formula & symmetry & case & functional & result & measured \\
\hline
Br2 I2 Sn1 & C2/c & P = 2 GPa & MS1 & calculated E$_g$^dir 2.229 eV & - \\
CaIrO3-type MgSiO$_3$ & - & P = 1.5 GPa & LC-ωPBE & calculated E$_g$^dir 13.27 eV; median energy of optical transitions 22.15 eV & MgSiO3 (enstatite, Pbca) at ambient pressure: band gap = 8.8 eV (300 K, normal-incidence specular reflectance) \\
ZnCdHg4S2Se4 & Cm & +1.5% biaxial strain in the (100) plane & HSE & calculated E$_g$^dir 0.598 eV & - \\
2H-MoTe$_2$ & P6$_3$/mmc & sheared by +4.5% between the [1$\bar{1}$00] and [0001] axes & r2SCAN0 & calculated E$_g$^dir 2.210 eV & MoTe2 (P63/mmc): smallest direct gap = 1.06 eV (roughly, as the A exciton's energy, at an unstated temperature, by spectroscopic ellipsometry, on exfoliated multilayer flakes) \\